First-principles data

Q: What does PBE give for V$_3$ZrSi$_4$ in Pm?
A: The heat of formation is -0.47 eV atom⁻¹.

Q: What does RPBE give for rhombohedral potassium niobate in R3m?
A: The heat of formation is -2.39 eV atom⁻¹.
Measurements on KNbO3 (orthorhombic perovskite, Amm2) find a formation enthalpy of -2.769 eV/atom (powder, 298 K, oxide melt solution calorimetry with thermochemical cycle).

Task: estimate the PBEsol result for ordered IrGe$_{0.5}$Si$_{0.5}$ in Pmn2$_1$.
Answer: heat of formation -0.52 eV atom⁻¹

Q: What does r2SCAN+rVV10 give for Mo$_3$WS$_2$Te$_6$ in P$\bar{6}$m2 (remark: doubtful: it includes the strain energy of another functional's geometry)?
A: The heat of formation is -0.38 eV atom⁻¹.

Q: What does LDA give for zirconium germanate (ZrGeO$_4$) in P$\bar{4}$m2?
A: The heat of formation is -2.71 eV atom⁻¹.

Q: What does r2SCAN+rVV10 give for Co$_2$Pt$_2$GeSi$_3$ in Pm (remark: doubtful: it includes the strain energy of another functional's geometry)?
A: The heat of formation is -0.52 eV atom⁻¹.

Q: What does optB88-vdW give for AsSbSeTe$_2$ in R3m?
A: The heat of formation is -0.14 eV atom⁻¹.

Q: What does MACE-MPA-0 (machine-learned potential) give for LaRbOSe in Pmm2?
A: The heat of formation is -2.08 eV atom⁻¹.

Task: estimate the r2SCAN result for Pd$_2$BaPAs in P4mm (remark: doubtful: it includes the strain energy of another functional's geometry).
Answer: heat of formation -0.86 eV atom⁻¹

Q: What does LAK give for Bi2FeAlO6 in C2/m (remark: doubtful: it includes the strain energy of another functional's geometry)?
A: The heat of formation is -1.73 eV atom⁻¹.

Q: What does revPBE give for ordered Sn$_{0.25}$Si$_{0.75}$C in Amm2?
A: The heat of formation is 0.10 eV atom⁻¹.

Q: What does MACE-MPA-0 (machine-learned potential) give for Zr$_2$Si$_3$C$_3$Sn$_2$ in R3m?
A: The heat of formation is 0.39 eV atom⁻¹.

Task: estimate the MACE-MPA-0 (machine-learned potential) result for Nb3WPd4Si4 in Pm.
Answer: heat of formation -0.60 eV atom⁻¹

Task: estimate the PBE+D3(BJ) result for GaInS$_3$ in R$\bar{3}$.
Answer: heat of formation -0.68 eV atom⁻¹

Task: estimate the PET-OMAD-S (machine-learned potential) result for dimolybdenum nitride (Mo$_2$N) in R$\bar{3}$m.
Answer: heat of formation -0.47 eV atom⁻¹
In experiments on Mo2N (phase not stated), the formation enthalpy is -19.5 kcal/mol (298.15 K, combustion calorimetry).

Task: estimate the PET-MAD-S 1.6 (machine-learned potential) result for niobium phosphide (NbP) in P$\bar{6}$m2.
Answer: heat of formation -1.11 eV atom⁻¹

Q: What does MACE-MPA-0 (machine-learned potential) give for NbMo2GeSi5 in Cm?
A: The heat of formation is -0.43 eV atom⁻¹.

Q: What does RPBE give for Mg3ZnO4 in Cmmm?
A: The heat of formation is -2.40 eV atom⁻¹.

Task: estimate the r2SCAN result for Ni$_3$PdGeSi$_3$ in Pm (remark: doubtful: it includes the strain energy of another functional's geometry).
Answer: heat of formation -0.41 eV atom⁻¹

Task: estimate the PBE result for Ni$_2$PdPtGe$_4$ in Pm (remark: doubtful: it includes the strain energy of another functional's geometry).
Answer: heat of formation -0.33 eV atom⁻¹

Task: estimate the r2SCAN+rVV10 result for ordered Sn$_{0.125}$Ge$_{0.875}$O in Cm.
Answer: heat of formation -1.23 eV atom⁻¹

Task: estimate the SevenNet-l3i5 (machine-learned potential) result for half-Heusler yttrium palladium bismuthide in F$\bar{4}$3m.
Answer: heat of formation -0.95 eV atom⁻¹

Task: estimate the optB88-vdW result for fluorite-type tin dioxide (remark: doubtful: it includes the strain energy of another functional's geometry).
Answer: heat of formation -1.70 eV atom⁻¹
In the lab, SnO2 (tetragonal, P42/mnm) shows a formation enthalpy of -580.7 kJ/mol, or -2.006 eV/atom (298 K).

Task: estimate the PBEsol result for MnP-type NiSi in Pnma.
Answer: heat of formation -0.59 eV atom⁻¹
In the lab, it shows a formation enthalpy of -85.9 kJ/mol, or -0.445 eV/atom.